{"formula": "Ge3C", "sg": "P3m1", "xc": "DFT (r2SCAN)", "remark": "doubtful", "Drude plasma energy ħω_p averaged over directions [eV]": 2.472, "ω_p (basal plane) [eV]": 2.780, "ħω_p,c [eV]": 1.695, "ρ × λ parallel to the c axis [10⁻¹⁶ Ω m²]": 73.52}
{"formula": "MgSc2ZrO6", "sg": "R3, rhombohedral", "xc": "r2SCAN+D3(BJ)-ATM", "CBM effective mass [mₑ]": 2.10}
{"formula": "SrPtWO6", "sg": "P312, trigonal", "xc": "DFT (r2SCAN)", "lowest zone-centre optic mode frequency (negative when imaginary) [cm-1]": 95.35, "relative permittivity ε_r (electronic contribution, averaged over directions)": 4.792, "polarization-averaged long-wavelength refractive index": 2.189, "optical birefringence (extraordinary minus ordinary)": -0.568}
{"formula": "Cs2ZrCl6", "sg": "P-3m1, trigonal", "case": "uniaxial strain ε = +1% along [1-100]", "xc": "HSE12+SOC", "theoretical minimum vertical band gap [eV]": 5.510, "E_strain [meV/atom]": 0.188, "σ (uniaxial, tension positive) [GPa]": 0.184, "experiment": "Cs2ZrCl6 (Fm-3m): optical gap 4.77 eV (nanostructure, UV-visible absorption onset)"}
{"formula": "NiAg5", "sg": "Cmmm", "xc": "HSEsol", "DOS near E_F (about ±0.2 eV) [states/eV per atom]": 0.285}
{"formula": "PdNi2ZnCd2", "sg": "I4mm", "xc": "WC", "theoretical band gap [eV]": 0.00}
{"formula": "LiZnSH", "sg": "R-3m, rhombohedral", "xc": "DFT (r2SCAN)", "mass density [g/cc]": 3.005, "mean nearest-neighbour (NN) spacing [Å]": 2.007, "unit-cell edge length a [Å]": 3.677, "c lattice constant [Å]": 29.84, "mean bond length between the Li site and its 6 nearest neighbours [Å]": 2.466}
{"formula": "InGa2AlAs4", "sg": "Pmm2, orthorhombic", "case": "+0.8% (001) biaxial strain", "xc": "hybrid DFT (HSE06)", "unit-cell edge length a [Å]": 4.118, "b-axis length [Å]": 4.122, "c lattice constant [Å]": 11.52, "mass density [g/cc]": 4.932, "mean nearest-neighbour (NN) spacing [Å]": 2.495, "shortest As–neighbor distance in the first coordination shell [Å]": 2.471}
{"formula": "Pb2HfTiO6", "sg": "Cm, monoclinic", "xc": "DFT (r2SCAN)", "V/N [Å^3/atom]": 14.2}
{"formula": "MgZnSeS", "sg": "I4_1md, tetragonal", "xc": "DFT (r2SCAN)", "theoretical band gap [eV]": 1.07}
{"formula": "Ba3Ca2As4", "sg": "C2/m, monoclinic", "xc": "hybrid DFT (HSE06)", "theoretical band gap [eV]": 0.38}
{"formula": "Zn3S2Te", "sg": "I-4m2, tetragonal", "case": "-1.5% [001] uniaxial strain, lateral dimensions fixed", "xc": "DFT (r2SCAN)", "mean nearest-neighbour (NN) spacing [Å]": 2.394, "shortest Te–neighbor distance in the first coordination shell [Å]": 2.577, "maximum first-shell Te–neighbour separation r_max [Å]": 2.577}
{"formula": "CaCdZn5Se7", "sg": "R3m", "xc": "hybrid DFT (HSE06)", "CBM effective mass [mₑ]": 0.15}
{"formula": "Ni2AuGa", "sg": "Cmmm, orthorhombic", "xc": "DFT (r2SCAN)", "ΔH_f [eV per atom]": -0.13}
{"formula": "LaLuNSeF", "sg": "C2/m, monoclinic", "xc": "BLYP", "remark": "doubtful: it includes the strain energy of another functional's geometry", "ΔH_f [eV per atom]": -2.39}
{"formula": "CsMg4SbBi2", "sg": "P4/mmm, tetragonal", "xc": "r2SCAN+D3(BJ)-ATM", "directionally averaged hole effective mass (harmonic mean) [mₑ]": 0.754}
{"formula": "PdAuIn2", "sg": "Fm-3m, cubic", "case": "in the PdNiIn2 lattice", "xc": "BEEF-vdW", "lowest zone-centre optic mode frequency (negative when imaginary) [cm-1]": 107.5}
{"formula": "palmierite-type Ba3Nb2O8", "sg": "R-3m", "case": "-1% biaxial strain in the (10-10) plane", "xc": "hybrid DFT (HSE06)", "theoretical minimum vertical band gap [eV]": 6.259}
{"formula": "Ta4Nb3Ti", "sg": "P4/mmm", "xc": "hybrid DFT (HSE06)", "theoretical band gap [eV]": 0.00}
{"formula": "CdZn3Se2Te2", "sg": "Pm, monoclinic", "xc": "hybrid DFT (HSE06)", "lowest zone-centre optic mode frequency (negative when imaginary) [cm-1]": 41.96}
{"formula": "YSc2InN4", "sg": "Pmm2, orthorhombic", "case": "+1% (010) biaxial strain", "xc": "SevenNet-0 (machine-learned potential)", "V/N [Å^3/atom]": 12.9}
{"formula": "W2GeSi3", "sg": "P4mm", "xc": "DFT (r2SCAN)", "DOS near E_F (about ±0.2 eV) [states/eV per atom]": 0.084, "Drude plasma energy ħω_p averaged over directions [eV]": 2.662, "ω_p (basal plane) [eV]": 2.541, "ħω_p,c [eV]": 2.888, "mean ρ_0 × λ over crystal directions [10⁻¹⁶ Ω m²]": 51.45, "ab-plane ρ × λ [10⁻¹⁶ Ω m²]": 55.94}
{"formula": "V2SiMoC4", "sg": "P3m1, trigonal", "case": "-1.5% (0001) biaxial strain", "xc": "BLYP", "theoretical band gap [eV]": 0.00}
{"formula": "LiO4Cl", "sg": "I-42m, tetragonal", "xc": "hybrid DFT (HSE06)", "remark": "doubtful: it relaxed to a cell whose proportions differ from the given one's by over 8%", "ΔH_f [eV per atom]": -0.59, "experiment": "LiO4Cl (Pnma): formation enthalpy -381 kJ/mol (298.15 K)"}